Calculated properties

We ran hybrid DFT (HSE06) on N2 Sc1 Y1 (space group C2, no. 5) and found that its calculated widest gap near the Fermi level is 1.011 eV and its calculated gap between filled and empty levels is 1.011 eV.
We ran DFT (r2SCAN) on the (11-20) surface of La2 O3 Y1 (space group P-3m1, no. 164) (slab thickness = 10.5 Å) and found that its work function is 2.82 eV.
We ran DFT (r2SCAN) on Si incorporated on the N sublattice (SiN) in N2 Se1 Zr2 (space group P63/mmc, no. 194) (substitution level 1/16) and found that its lattice constant a is 3.711 Å, its lattice constant c is 13.24 Å, its mean distance from the doped site to its 4 nearest neighbours is 2.537 Å and its change in volume per atom is 3.129 %.
We ran DFT (r2SCAN) on a neutral Si monovacancy (VSi) in Hg2 Si1 Te4 (space group I-42m, no. 121) (35-atom supercell) and found that its mean outward shift of the defect site's first shell of neighbours is -0.259 Å and its largest shift of a host atom is 0.447 Å.
We ran DFT (PBEsol) on the (001) surface of Al1 Sn4 (space group Ccce, no. 68) (slab thickness = 13.2 Å) and found that its work function is 4.27 eV.
We ran r²SCAN+rVV10 on plumboselite (Pb3SeO5) and found that its lattice constant a is 10.52 Å, its lattice constant b is 10.64 Å and its lattice constant c is 5.728 Å. Measurements on Pb3SeO5 (Cmc21) find a = 10.538, b = 10.745, c = 5.758 Å (diffraction, on the paper's own axes).
When BaAuZn2Si (space group I4mm) is calculated with r²SCAN+SOC, the density of states within about 0.2 eV of the Fermi level is 0.355 states/eV per atom.
When the (110) surface of Co1 Cu3 Sc4 (space group P4/mmm, no. 123) (slab thickness = 6.7 Å) is calculated with DFT (r2SCAN), the calculated band gap is 0.00 eV.
We ran PET-MAD-S 1.6 (machine-learned potential) on Nb incorporated on the Ti sublattice (NbTi) (site 2 of 4) in Al1 Cu3 Ti4 (space group P4mm, no. 99) (substitution level 1/16) and found that its substitution energy is 0.29 eV.
When a (100)-oriented film of Mo2 Ni1 Ru1 (film thickness ca. 8 Å, Miller indices {110} in the underlying tetragonal lattice, Ag substitution at the outermost Ni positions) is calculated with BEEF-vdW, the work function is 4.65 eV.
When the (11-20) surface of Cu1 Ge2 La2 Ni1 (space group P-6m2, no. 187) (slab thickness = 4.2 Å) is calculated with hybrid DFT (HSE06), the calculated band gap is 0.00 eV.
When the (101) surface of Ag1 Pt4 Zn5 (space group P4/mmm, no. 123) (slab thickness = 8.4 Å) is calculated with hybrid DFT (HSE06) (remark: doubtful: it includes the strain energy of another functional's geometry), the surface energy is 1.61 J/m2.
When Mo3 Se4 Te2 (space group Cm, no. 8) is calculated with PET-MAD-S 1.6 (machine-learned potential) (remark: doubtful: it includes the strain energy of another functional's geometry), the formation energy is -0.58 eV/atom.
When Br incorporated on the S sublattice (BrS) in Cr1 S6 Sc3 (space group R-3, no. 148) (with 4.17% bromine) is calculated with DFT (PBEsol) (remark: doubtful: the moment doesn't fit the electron count, so bands are partly filled on this k-mesh), the net spin moment of the cell is 12.87 μB and the largest spin moment on one atom is 2.771 μB.
We ran r²SCAN+D3(BJ) on Bi1 S2 Sb5 Se4 Te3 (space group P1, no. 1) and found that its volume is 28.6 Å³/atom.
When a neutral Th monovacancy (VTh) in Au2 K2 Te4 Th1 (space group C2/m, no. 12) (36 atoms per supercell, pure elements as reference) is calculated with DFT (r2SCAN) (remark: doubtful: it includes the strain energy of another functional's geometry), the formation energy is 6.61 eV.
We ran DFT (PBEsol) on a neutral Pd monovacancy (VPd) (site 1 of 3) in Ni2 Pd1 Se2 (space group C2/m, no. 12) (40 atoms per supercell, pure elements as reference) and found that its formation energy is 0.73 eV.
We ran DFT (r2SCAN) on a neutral O monovacancy (VO) in anatase TiO2 (space group I41/amd, no. 141) (30-atom supercell) and found that its mean outward shift of the defect site's first shell of neighbours is 0.061 Å and its largest shift of a host atom is 0.134 Å.
When a freestanding sheet of Cl2 N2 S3 is calculated with DFT (r2SCAN) (remark: doubtful), the electron affinity is 4.54 eV.
We ran hybrid DFT (HSE06) on a freestanding sheet of Sb1 Sc1 Se1 Te2 and found that its electron affinity is 4.02 eV.
We ran DFT (r2SCAN) on Te incorporated on the Ge sublattice (TeGe) in α-GeSe (substitution level 1/16) (remark: doubtful: it includes the strain energy of another functional's geometry) and found that its substitution energy is 1.36 eV.
When the (11-20) surface of Cr2 Mn1 (space group P-3m1, no. 164) (slab thickness = 9.8 Å) is calculated with hybrid DFT (HSE06) (remark: doubtful: it includes the strain energy of another functional's geometry), the surface energy is 3.67 J/m2.
We ran DFT (r2SCAN) on the (110) surface of Ag2CuIn4 (space group C2/m) (12.2 Å film) and found that its surface energy is 0.80 J/m2.
When a neutral Ge monovacancy (VGe) (5-fold site) in Ge3 Ir1 Sr1 (space group I4mm, no. 107) (25-atom supercell) is calculated with hybrid DFT (HSE06), the density of states within about 0.4 eV of the Fermi level is 0.311 states/eV per atom.